Calculated properties

| formula | space group | case | theory | result | experimental value |
|---|---|---|---|---|---|
| BaNbMnAs2 | I-4m2 | (100) surface plane, 6.0-Å-thick slab | PBEsol | average nearest-neighbor distance 2.630 Å; slab thickness between the outermost nuclei 4.294 Å; minimum atomic pair distance r_min 2.404 Å | - |
| CuPt-ordered In0.5Al0.5P | - | - | r2SCAN | calculated minimum vertical band gap 1.966 eV | In0.5Al0.5P (alloy, F-43m): smallest direct gap = 2.69 eV (film, 5 K) |
| Zr2NbWC4 | P-1 | - | rSCAN | density of states within about 0.4 eV of the Fermi energy 0.308 states/eV per atom | - |
| BaSi | Cmcm | - | PBEsol | formation energy per atom -0.48 eV atom⁻¹ | formation enthalpy = -100.2 kJ/mol (powder, Knudsen effusion vapour pressures) |